Cs4RhO4 (C2/m), (010) surface, 13.2 Å film | DFT (PBEsol) | surface energy: 0.4 J/m²
RbLiTe (P4/nmm, no. 129), Cs dopant on a Rb site (Cs_Rb), sublattice concentration 1/16 | MS1 (remark: doubtful: it includes the strain energy of another functional's geometry) | substitution energy: 0.0 eV
Pb2Sn4S3Se3 (P2/m, no. 10), (110)-oriented surface, 3.6 Å thick | DFT-LDA | ionization energy: 4.7 eV
In3AlGaP2As3 (Pm) | HSE06 hybrid DFT | formation energy: -0.4 eV per atom
In3GaAl3P7 (R3m, no. 160), Hg dopant on an In site (Hg_In) (site 1 of 3), sublattice concentration 1/9 | r2SCAN+SOC (remark: doubtful: it includes the strain energy of another functional's geometry) | substitution energy: 1.5 eV
ordered Ba0.25Ca0.75Se (Imma, no. 74) | SOGGA | volume: 28 Å³ per atom
YV6Sn6 (P6/mmm, no. 191), Bi dopant on a Sn site (Bi_Sn) (6-fold site), sublattice concentration 1/18 | optB86b-vdW | density of states within about 0.4 eV of the Fermi level: 0.674 states/eV per atom
ordered In0.75Ga0.25N (P-4m2, no. 115), neutral In vacancy defect (Vac_In) (site 2 of 2), periodic cell with 32 atoms | DFT (PBEsol) (remark: doubtful: the moment doesn't fit the electron count, so bands are partly filled on this k-mesh) | net spin moment of the cell: 1.8 μB | largest spin moment on one atom: 0.384 μB
ordered In0.5Al0.5N (Pmm2, no. 25), Si dopant on an In site (Si_In) (site 1 of 2), sublattice concentration 1/12 | HSE06 hybrid DFT (remark: doubtful: it includes the strain energy of another functional's geometry) | substitution energy: -2.0 eV
TiAgAl2 (I-4m2, no. 119), (100)-oriented surface, 5.8 Å thick | HSE12 | calculated band gap: 0.0 eV
InScO3 (P6_3/mmc, no. 194) | DFT (PBEsol) | calculated smallest direct gap: 2.304 eV
Zr2Pd9Ge (P4/mmm, no. 123), neutral Zr antisite on the Pd site (Zr_Pd) (site 4 of 4), pure-element reservoirs, 24-atom supercell | optPBE-vdW (remark: doubtful: it includes the strain energy of another functional's geometry) | formation energy: 0.6 eV
InNiSb (F-43m) | DFT (PBEsol) | volume: 20 Å³ per atom
TaRuP (Pnma, no. 62), neutral Ru antisite on the Ta site (Ru_Ta), periodic cell with 24 atoms | r2SCAN meta-GGA | density of states within about 0.4 eV of the Fermi level: 0.356 states/eV per atom
SnSb3 (Pmm2, no. 25), Si dopant on a Sb site (Si_Sb) (next to 2 Sb and 4 Sn), sublattice concentration 1/24 | PET-MAD-S 1.6 (machine-learned potential) | substitution energy: 1.1 eV
TaCoCuAl (F-43m, no. 216), Mn dopant on a Co site (Mn_Co), sublattice concentration 1/8 | PET-OMat-S (machine-learned potential) | substitution energy: 0.4 eV
Sr4RuGaO8 (Cmmm, no. 65) | r2SCAN meta-GGA (remark: not the ground state) | largest spin moment on one atom: 1.717 μB
orthorhombic tantalum(V) nitride | r2SCAN meta-GGA | lattice constant a: 3.872 Å | lattice constant b: 10.26 Å | lattice constant c: 10.30 Å; vs lab value: a = 3.886, b = 10.212, c = 10.262 Å (diffraction, on the paper's own axes)
Cs2PbF6 (P-3m1, no. 164), (11-20)-oriented surface, 6.4 Å thick | HSEsol (remark: doubtful: it includes the strain energy of another functional's geometry) | surface energy: 0.2 J/m²
CaGeO3 (C2/c), (001) surface, 5.4 Å film | HSE06 hybrid DFT | calculated smallest direct gap: 4.836 eV
K2NiF4-type Ca2SiO4 (I4/mmm), (001) surface, 5.8 Å film | DFT-LDA (remark: doubtful: it includes the strain energy of another functional's geometry) | surface energy: 1.0 J/m²
La2BiTe (I4_1/amd, no. 141), (001)-oriented surface, 9.7 Å thick | HSE06 hybrid DFT (remark: doubtful) | work function: 3.0 eV
CsGaSe2 (C2/c, no. 15), neutral Ga vacancy defect (Vac_Ga), periodic cell with 32 atoms | r2SCAN meta-GGA | mean outward shift of the defect site's first shell of neighbours: -0.120 Å | largest shift of a host atom: 0.819 Å
PtGaSi (F-43m, no. 216), neutral Si antisite on the Ga site (Si_Ga), periodic cell with 48 atoms | r2SCAN meta-GGA | mean outward shift of the defect site's first shell of neighbours: -0.101 Å | largest shift of a host atom: 0.101 Å